Computed values

| compound | space group | theory | remark | energy of formation [eV/atom] | lab value |
|---|---|---|---|---|---|
| cubic Laves phase ScCo₂ | - | optB86b-vdW | - | -0.38 | formation enthalpy -97.5 kJ/mol, or -0.337 eV per atom (give or take 0.022, by direct synthesis calorimetry) |
| NiWO4 | P2/c | LAK | - | -2.16 | formation enthalpy -1128.8 kJ/mol (monoclinic, 298 K) |
| rock salt CaS | No. 225 | PET-OMat (a learned potential that was trained on PBE), at its own relaxed structure and not DFT's | - | -2.15 | formation enthalpy -482 kJ/mol (cubic) |
| B2 Fe2 O5 | No. 2 | HSE06+D3 | D3 may have made this false | -2.16 | - |
| barite-type PbSO₄ | - | SCAN | - | -1.57 | formation enthalpy -219.9 kcal/mol (BaSO4 type, 298 K) |
| PdCrO₂ delafossite | - | LAK | - | -1.81 | - |
| As1 S4 Tl3 | No. 62 | HSE06, corrected for spin-orbit coupling | - | -0.29 | - |
| ThCr2Si2-type BaPd₂As₂ | - | revTPSS | - | -0.76 | - |